When Be15V6Mn8 [Fm-3m] is calculated with GGA-PBE, the lattice constant a is 10.49 Å.

When GeC [No. 166] is calculated with PBE+D3(BJ), the lattice constant a is 3.227 Å, the density is 4.537 g/cm³, the mean distance to the nearest neighbour is 1.863 Å, the shortest distance from Ge to its first shell of neighbours is 1.863 Å and the longest distance from Ge to its first shell of neighbours is 1.863 Å.

When LaLuSi2O7 [No. 5] is calculated with GGA-PBEsol, the lattice constant a is 7.042 Å, the lattice constant b is 9.032 Å, the lattice constant c is 4.734 Å, the density is 5.412 g/cm³, the mean distance to the nearest neighbour is 1.758 Å and the β of the conventional cell is 100.8 °.

We ran GGA-PBE on orthorhombic perovskite LaInO3 and found that its lattice constant a is 6.011 Å, its lattice constant b is 8.347 Å, its lattice constant c is 5.770 Å, its density is 6.923 g/cm³ and its mean distance to the nearest neighbour is 2.232 Å. Experiment gives LaInO3 (Pnma) a = 5.938, b = 8.214, c = 5.723 Å (295 K, X-ray diffraction, on the paper's own axes).

When Si2GeO6 [No. 21] (+0.75% equibiaxial strain in (001)) is calculated with GGA-PBEsol, the lattice constant a is 5.181 Å, the lattice constant b is 9.115 Å, the lattice constant c is 5.616 Å, the density is 2.814 g/cm³, the mean distance to the nearest neighbour is 1.632 Å and the shortest distance from Ge to its first shell of neighbours is 1.733 Å.

We ran GGA-PBE on strontium hafnium ruthenium oxide (Sr2HfRuO6) [No. 12] (-1% equibiaxial strain in (001)) and found that its lattice constant a is 9.767 Å, its lattice constant b is 5.641 Å, its lattice constant c is 5.756 Å, its density is 7.036 g/cm³, its mean distance to the nearest neighbour is 2.119 Å and its shortest distance from Sr to its first shell of neighbours is 2.578 Å.

When potassium lanthanum ruthenium oxide (KLaRuO4) [No. 107] (+3% equibiaxial strain in (001)) is calculated with GGA-PBEsol, the lattice constant a is 3.970 Å, the lattice constant c is 12.28 Å, the density is 5.888 g/cm³, the mean distance to the nearest neighbour is 2.098 Å, the shortest distance from K to its first shell of neighbours is 2.435 Å and the longest distance from K to its first shell of neighbours is 2.826 Å.

When nickel zinc indium antimonide (NiZnInSb) [No. 156] (+1.5% equibiaxial strain in (0001)) is calculated with GGA-PBE, the lattice constant a is 4.306 Å, the lattice constant c is 5.039 Å, the density is 7.402 g/cm³, the mean distance to the nearest neighbour is 2.605 Å, the shortest distance from In to its first shell of neighbours is 2.701 Å and the longest distance from In to its first shell of neighbours is 2.885 Å.

We ran GGA-PBEsol on indium gallium arsenide (InGaAs2) [No. 8] (+0.8% strain applied along the [010] axis) and found that its lattice constant a is 13.74 Å, its lattice constant b is 4.181 Å, its lattice constant c is 7.193 Å, its density is 5.457 g/cm³, its mean distance to the nearest neighbour is 2.501 Å and its shortest distance from As to its first shell of neighbours is 2.449 Å.

We ran GGA-PBE on zirconium hafnium oxide (ZrHfO4) [No. 115] (at p = 9 GPa) and found that its lattice constant a is 3.563 Å, its lattice constant c is 5.133 Å, its density is 8.505 g/cm³, its mean distance to the nearest neighbour is 2.069 Å, its shortest distance from Zr to its first shell of neighbours is 2.074 Å and its longest distance from Zr to its first shell of neighbours is 2.074 Å.

We ran GGA-PBEsol on 33R-SiC [No. 160] (+0.8% strain applied along the [0001] axis) and found that its lattice constant a is 3.077 Å, its lattice constant c is 83.75 Å, its density is 3.200 g/cm³, its mean distance to the nearest neighbour is 1.887 Å, its shortest distance from C to its first shell of neighbours is 1.886 Å and its longest distance from C to its first shell of neighbours is 1.905 Å. Experimentally, unstrained SiC (33R, R3m) has a = 3.08, c = 83.1 Å. Experimentally, unstrained SiC (6H, P63mc) has a density of 3.22 g/cm³ (ceramic, 298 K, hot-pressed SiC-N grade, minor sintering additives, about 0.6 wt% O).

When spinel FeCr2S4 [Fd-3m] is calculated with GGA-PBE, the lattice constant a is 9.896 Å, the density is 3.949 g/cm³, the mean distance to the nearest neighbour is 2.313 Å, the shortest distance from S to its first shell of neighbours is 2.279 Å and the longest distance from S to its first shell of neighbours is 2.398 Å. Experiment gives it a = 9.966 Å (daubreeite, spinel type, 298 K, X-ray diffraction) and a density of 3.866 g/cm³ (daubréelite, X-ray density).